{"formula": "rock salt cesium bromide", "sg": "Fm-3m", "xc": "HSE", "computed band gap [eV]": 5.57, "experimental value": "CsBr (Pm-3m): band gap 7.3 eV"}